DFT results

Q: What does r²SCAN+rVV10 give for Na2Hf(OH)6 (space group R-3)?
A: The energy above hull is 11 meV/atom, the cohesive energy is 4.47 eV/atom, the density is 3.84 g/cm³ and the formation energy with spin-orbit coupling is -1.800 eV/atom.

Task: estimate the HSE06 hybrid DFT result for titanite-type CaSi2O5 (space group C2/c).
Answer: electronic permittivity 3.02, refractive index 1.74, birefringence 0.046, reflectance below the gap 0.073 and electronic polarisability 7.72 Å³ per formula unit

Q: What does HSE06+SOC give for Ag2In2TeSe3 (space group C2)?
A: The undoped carriers of each sign (600 K) is 2.8e+15 per cm³ and the undoped carriers of each sign (900 K) is 9.6e+16 per cm³.

Experimentally, Ca3SnH2 (Cmcm) has a volume of 21.93 Å³/atom (296 K, diffraction).
Task: estimate the r2SCAN meta-GGA result for Ca3SnH2 (space group Cmcm).
Answer: volume 21.9 Å³/atom

Measurements on Si3N4 (amorphous) find a Debye temperature of 985 K.
Task: estimate the r2SCAN meta-GGA result for γ-Si3N4 (space group Fd-3m).
Answer: highest phonon frequency 1054 cm-1, highest longitudinal phonon frequency at gamma 1054 cm-1, mean phonon frequency 611 cm-1, Debye temperature of the mean phonon frequency 1173 K, widest phonon gap 0 cm-1 and zero point energy 113.7 meV/atom

Q: What does r2SCAN meta-GGA give for BiPdSbO6 (space group P312) (at 600 K)?
A: The lattice thermal conductivity within one 100 nm grain (a) is 3.2 W/(m K), the lattice thermal conductivity within one 100 nm grain (b) is 3.2 W/(m K) and the lattice thermal conductivity within one 100 nm grain (c) is 2.5 W/(m K).

Q: What does r2SCAN meta-GGA give for Ba2SrUO6 (space group R-3) (remark: has imaginary modes)?
A: The static dielectric constant is 21.2.

Q: What does HSE06+SOC give for IrBi2 (space group P2_1/c)?
A: The undoped conductivity over relaxation time (best conducting, 300 K) is 0.46 ×10¹⁸ per Ω m s, the undoped conductivity over relaxation time (best conducting, 600 K) is 2.5 ×10¹⁸ per Ω m s, the undoped conductivity over relaxation time (best conducting, 900 K) is 6.5 ×10¹⁸ per Ω m s, the undoped conductivity over relaxation time (second, 300 K) is 0.43 ×10¹⁸ per Ω m s, the undoped conductivity over relaxation time (second, 600 K) is 2.4 ×10¹⁸ per Ω m s and the undoped conductivity over relaxation time (second, 900 K) is 6.5 ×10¹⁸ per Ω m s.